Simulation summary

orthorhombic GdAlO3
functional: r2SCAN
μ_spin(Gd): 6.87 μ_B
measured: ordered moment = 6.1 μB (for Gd, below 0.83 of the Néel temperature, neutron diffraction)

orthorhombic SiS2
functional: revPBE+D3
unit-cell parameter a: 5.197 angstrom
unit-cell edge length b: 9.384 angstrom
unit-cell edge length c: 5.485 angstrom
measured: a = 5.564 Å (structure determination, on the paper's own axes)

rock-salt ZrC (Fm-3m)
functional: vdW-DF3-opt2
elastic constant C33: 488 GPa
elastic constant C44: 153 GPa
elastic constant C66: 153 GPa
measured: C44 = 160 GPa (rock salt (B1))

antifluorite Mg2Sn
functional: r²SCAN0
effective isotropic shear modulus μ: 38.3 GPa
E (polycrystalline average): 91.1 GPa
polycrystalline Poisson's ratio ν: 0.188
elastic constant C11: 94.2 GPa
elastic constant C12: 26.0 GPa
elastic constant C13: 26.0 GPa
measured: shear modulus = 34.2 GPa (Voigt average from measured stiffnesses), C11 = 82.4 GPa (sound velocities), C12 = 20.8 GPa (sound velocities)